Computed values

At the PW91 level, Ni<sub>3</sub>CoHf<sub>2</sub>Si<sub>4</sub> (C222, no. 21) (remark: doubtful: it includes the strain energy of another functional's geometry) shows a formation energy per atom of -0.73 eV per atom.
At the rVV10 level, V<sub>2</sub>Ti<sub>4</sub>HfN<sub>7</sub> (R3m, no. 160) shows a DOS near E<sub>F</sub> (about ±0.4 eV) of 0.544 states/eV per atom.
According to r2SCAN+D3(BJ), SnSiO<sub>4</sub> (Cmmm, no. 65) (-1.6% biaxial strain in the (100) plane) has an average electronic part of the relative permittivity of 3.792.
At the PET-MAD-S 1.6 (machine-learned potential) level, yellow thallium(I) iodide (remark: doubtful: it includes the strain energy of another functional's geometry) shows a formation energy per atom of -0.89 eV per atom. Experiment gives it a formation enthalpy of -124.2 kJ/mol, or -0.6436 eV/atom (298 K).
At the SevenNet-0 (machine-learned potential) level, Ti<sub>2</sub>HfPb<sub>3</sub>O<sub>9</sub> (P4mm, no. 99) (remark: doubtful: it relaxed to a cell whose proportions differ from the given one's by over 8%) shows a second-order elastic constant C<sub>44</sub> of 34.96 GPa.
According to PW91, AuPt<sub>2</sub> (P-3m1, no. 164) (on the lattice of Pt2Pd) has a DOS near E<sub>F</sub> (about ±0.2 eV) of 1.155 states/eV per atom and a ⟨v<sub>F</sub>⟩ of 4.144 10⁵ m/s.
At the PET-OMat-S (machine-learned potential) level, TiFeO4 (C222) (-0.75% uniaxial strain along [110]) shows a total energy per atom referenced to zero strain of 0.263 meV per atom and a uniaxial normal stress (compression negative) of -0.963 GPa.
According to GFN1-xTB (tight binding), molybdenum sulfide selenide (MoSeS) (P-3m1, no. 164) (remark: doubtful: it relaxed to a cell whose proportions differ from the given one's by over 8%) has a CBM effective mass of 0.79 m_e.
According to AM05, NiCu (R-3m) has a net spin moment of 0.25 μ_B/atom.
At the PBEsol level, Pd<sub>3</sub>Pt<sub>2</sub>Co<sub>3</sub> (P4mm, no. 99) shows a DOS near E<sub>F</sub> (about ±0.2 eV) of 1.048 states/eV per atom, a spin polarization around the Fermi energy of -37.07 % and a highest spin magnetic moment among all atomic sites of 1.909 Bohr magnetons.
At the LDA level, mercury telluride (HgTe) (F-43m, no. 216) (-1.6% uniaxial strain along [110]) (remark: without LO-TO splitting) shows a maximum zone-center phonon frequency (no LO-TO splitting) of 121 cm^-1. When HgTe (zinc blende, F-43m) is measured, the highest zone-centre phonon is 116 cm⁻¹ (film, 1.5 K, resonant Raman scattering).
According to PBEsol, SnHf<sub>2</sub>SiO<sub>8</sub> (I-4m2, no. 119) has a minimum optical phonon frequency ω<sub>min</sub> at the Γ point (imaginary modes negative) of 53.11 cm^-1.
According to PBEsol, VCuKN<sub>2</sub> (P-4m2, no. 115) (+1% uniaxial strain along [110]) has a lattice parameter along the a axis of 3.508 Å, a length of lattice vector c of 6.131 Å, a mass density of 3.998 g cm⁻³, a mean nearest-neighbour distance of 2.137 Å, a shortest V–neighbor distance in the first coordination shell of 1.978 Å and a distance from vanadium to the furthest atom in its first coordination sphere of 1.978 Å.
According to HSE06@PBE, rock salt lithium fluoride (at 6 GPa) has a calculated E<sub>gap</sub> of 12.15 eV. Experimentally, LiF (NaCl structure, Fm-3m) at ambient pressure has a band gap of 13.6 eV.
According to PBEsol, Sn<sub>2</sub>Ir (Fm-3m, no. 225) (at 2 GPa) has a minimum optical phonon frequency ω<sub>min</sub> at the Γ point (imaginary modes negative) of 151.6 cm^-1.
At the PBE level, Ta<sub>2</sub>S<sub>5</sub> (Pbam, no. 55) shows an atomic volume of 27.5 Å³ per atom.